Computed values

| formula | space group | system | method | remark | result | experiment |
|---|---|---|---|---|---|---|
| ZnGaSnSb3 | Imm2 | - | PET-OMAD-S (machine-learned potential) | - | lowest optical phonon frequency at Γ (imaginary shown as negative) 32.34 cm-1 | - |
| Rh2CrSe4 | C2/m | spins 120° spiral | DFT (LDA) | - | calculated bandgap energy 0.00 eV | - |
| ordered Ge0.3Si0.7 | Cm | - | PET-OMat-S (machine-learned potential) | - | bulk modulus 77 GPa | - |
| 3R-tantalum(IV) sulfide | R3m | +0.5% biaxial strain in the (0001) plane | r2SCAN+rVV10 | - | DOS near E_F (about ±0.2 eV) 0.756 states/eV per atom; average v_F 2.660 10⁵ m/s | - |
| zinc-blende MgSe | F-43m | - | DFT (r2SCAN) | - | median optical transition energy 6.854 eV | - |
| CdSnS | P3m1 | -1.2% biaxial strain in the (0001) plane | hybrid DFT (HSE06) | - | calculated bandgap energy 0.00 eV | - |
| ZnAg2SiS2Se2 | C2 | - | DFT (PBEsol) | - | volume 21.7 Å³ per atom | - |
| C2H10N2OS3W | P21/c | - | PET-OMat-S+D3(BJ) (machine-learned potential) | doubtful: it relaxed to a cell whose proportions differ from the given one's by over 8% | volume 11.2 Å³ per atom | volume 11.75 Å³/atom (293 K, diffraction) |
| PdPtLa2 | Pmc21 | - | PET-OMat-S (machine-learned potential) | - | lowest optical phonon frequency at Γ (imaginary shown as negative) 49.44 cm-1 | - |
| Ca3CdO | Pm-3m | - | hybrid DFT (HSE06) | - | bulk modulus 48 GPa | - |
| SnInCu2 | Pmc21 | - | hybrid DFT (HSE06) | doubtful | DOS near E_F (about ±0.2 eV) 0.282 states/eV per atom | - |
| Cs3O4F | I4/mmm | - | SevenNet-0 (machine-learned potential) | - | volume 25.9 Å³ per atom | - |
| MoSi | P213 | - | DFT (PBEsol) | - | DOS near E_F (about ±0.2 eV) 0.673 states/eV per atom; Voigt–Reuss–Hill shear modulus 124.1 GPa; modulus of elasticity (Hill average) 315.2 GPa; stiffness matrix element C11 400.0 GPa; stiffness matrix element C12 142.8 GPa; stiffness matrix element C44 121.2 GPa | - |
| InGeSb | Cm | - | PET-OMat-S (machine-learned potential) | - | volume 25.8 Å³ per atom | - |
| GaTaO4 | P21212 | - | SevenNet-l3i5 (machine-learned potential) | - | volume 11.2 Å³ per atom | - |
| ordered TiReS1.5Te2.5 | P3m1 | - | r2SCAN+rVV10 | - | E_f -0.46 eV per atom | - |